Computed values

We ran HSE06 on Tl3AsSe3 (space group No. 160) (P = 0.5 GPa) and found that its lattice constant a is 10.05 Å, its lattice constant c is 7.177 Å, its density is 7.345 g/cm³, its mean distance to the nearest neighbour is 2.721 Å, its shortest distance from Tl to its first shell of neighbours is 3.162 Å and its longest distance from Tl to its first shell of neighbours is 4.012 Å. In the lab, Tl3AsSe3 (R3m) at ambient pressure shows a = 9.87, c = 7.094 Å (single crystal, single-crystal X-ray diffraction) and a density of 7.83 g/cm³.
When ZrCoNiSi2 (space group No. 119) (uniaxially strained by +1% along [001]) is calculated with HISS, the net moment is 0.34 μB per atom.
When ordered FeSn1.5Si0.5 (space group No. 107) is calculated with r²SCAN, the volume is 18.8 Å³ per atom.
We ran rVV10 on Sn6As5P (space group No. 8) and found that its bulk modulus is 33 GPa.